First-principles data

Calculations on Sc2Co2NiSi (Cmcm) with DFT (r2SCAN) yield a largest atomic magnetic moment of 1.25 μ_B, a magnetic polarization J of 0.00 T, an unsigned degree of spin polarisation at E<sub>F</sub> of 0.00 % and an energy change from FM to the most stable non-FM ordering of -10 meV per magnetic atom.
Calculations on L10 iron platinum (P4/mmm, tetragonal) with DFT (r2SCAN) yield a largest atomic magnetic moment of 3.29 μ_B, a magnetic polarization J of 1.49 T, an unsigned degree of spin polarisation at E<sub>F</sub> of 56 % and an energy change from FM to the most stable non-FM ordering of 24 meV per magnetic atom. Experimentally, it has an ordered moment of 2.8 μB (for Fe, by neutron diffraction, on a bulk sample) and a net moment of 1.7 μB/atom.
With DFT (r2SCAN), we obtain for B2 Fe1 Lu1 (Pnma, orthorhombic) a largest atomic magnetic moment of 1.89 μ_B, a magnetic polarization J of 0.00 T, an unsigned degree of spin polarisation at E<sub>F</sub> of 0.00 % and an energy change from FM to the most stable non-FM ordering of -6 meV per magnetic atom.
Calculations on Hf1 O20 Ta7 (P1, triclinic) with DFT (r2SCAN) (remark: the magnetic order is undecided) yield a largest atomic magnetic moment of 0.57 μ_B, a magnetic polarization J of 0.03 T and an energy change from FM to the most stable non-FM ordering of 0.0 meV per magnetic atom.
Calculations on Cs1 Pd3 Rh1 Te2 (Amm2, orthorhombic) with DFT (r2SCAN) (remark: the magnetic order is undecided) yield a largest atomic magnetic moment of 0.51 μ_B, a magnetic polarization J of 0.00 T, an unsigned degree of spin polarisation at E<sub>F</sub> of 0.00 % and an energy change from FM to the most stable non-FM ordering of -1 meV per magnetic atom.
With DFT (r2SCAN), we obtain for Ag1 Au1 Pt4 (Cm, monoclinic) (remark: the magnetic order is undecided) a largest atomic magnetic moment of 0.19 μ_B, a magnetic polarization J of 0.06 T, an unsigned degree of spin polarisation at E<sub>F</sub> of 10 % and an energy change from FM to the most stable non-FM ordering of 0.0 meV per magnetic atom.
With r2SCAN+rVV10, we obtain for As4 Ga3 Rh2 (P-4m2, tetragonal) (remark: the magnetic order is undecided) a largest atomic magnetic moment of 0.28 μ_B, a magnetic polarization J of 0.04 T, an unsigned degree of spin polarisation at E<sub>F</sub> of 11 % and an energy change from FM to the most stable non-FM ordering of 0.0 meV per magnetic atom.
With DFT (r2SCAN), we obtain for kappa-Co<sub>3</sub>AlC (Pm-3m, cubic) a largest atomic magnetic moment of 0.99 μ_B, a magnetic polarization J of 0.65 T, an unsigned degree of spin polarisation at E<sub>F</sub> of 5 % and an energy change from FM to the most stable non-FM ordering of 19 meV per magnetic atom.
Calculations on C6 Cl6 Cs1 Ge3 Sc6 Ta6 (P-62m, hexagonal) with DFT (r2SCAN) (remark: the magnetic order is undecided) yield a largest atomic magnetic moment of 0.08 μ_B, a magnetic polarization J of 0.03 T and an unsigned degree of spin polarisation at E<sub>F</sub> of 17 %.
Calculations on Al2 Mn1 Ni1 O6 (R3, rhombohedral) with r2SCAN+U yield a largest atomic magnetic moment of 2.59 μ_B, a magnetic polarization J of 0.13 T and an energy change from FM to the most stable non-FM ordering of -43 meV per magnetic atom.
With DFT (r2SCAN), we obtain for Mn3N (P6322) a largest atomic magnetic moment of 3.14 μ_B, a magnetic polarization J of 0.00 T, an unsigned degree of spin polarisation at E<sub>F</sub> of 0.00 % and an energy change from FM to the most stable non-FM ordering of -102 meV per magnetic atom.
With DFT (r2SCAN), we obtain for Ag1 Cu6 O8 (Fm-3m, cubic) (remark: the magnetic order is undecided) a largest atomic magnetic moment of 0.36 μ_B, a magnetic polarization J of 0.01 T, an unsigned degree of spin polarisation at E<sub>F</sub> of 3 % and an energy change from FM to the most stable non-FM ordering of -6 meV per magnetic atom.
Calculations on Ba2 F6 Ni1 (I4/mmm, tetragonal) with r2SCAN+U+rVV10 yield a largest atomic magnetic moment of 1.71 μ_B, a magnetic polarization J of 0.00 T and an energy change from FM to the most stable non-FM ordering of -51 meV per magnetic atom. When it is measured, the ordered moment is 1.9 μB (tetragonal, for Ni, 4.2 K).
Calculations on Mn3(PO4)2 (P21/c) with r2SCAN+U (remark: the magnetic order is undecided) yield a largest atomic magnetic moment of 4.25 μ_B, a magnetic polarization J of 0.37 T and an energy change from FM to the most stable non-FM ordering of -10 meV per magnetic atom.
Calculations on Cu6 O8 Pt1 (P-1, triclinic) with DFT (r2SCAN) yield a largest atomic magnetic moment of 0.60 μ_B, a magnetic polarization J of 0.00 T and an energy change from FM to the most stable non-FM ordering of -87 meV per magnetic atom.
Calculations on Br1 Cd6 Cu12 Mo1 Se6 Sn5 Te17 (P1, triclinic) with r2SCAN+rVV10 (remark: the magnetic order is undecided) yield a largest atomic magnetic moment of 1.98 μ_B, a magnetic polarization J of 0.03 T and an energy change from FM to the most stable non-FM ordering of 0.0 meV per magnetic atom.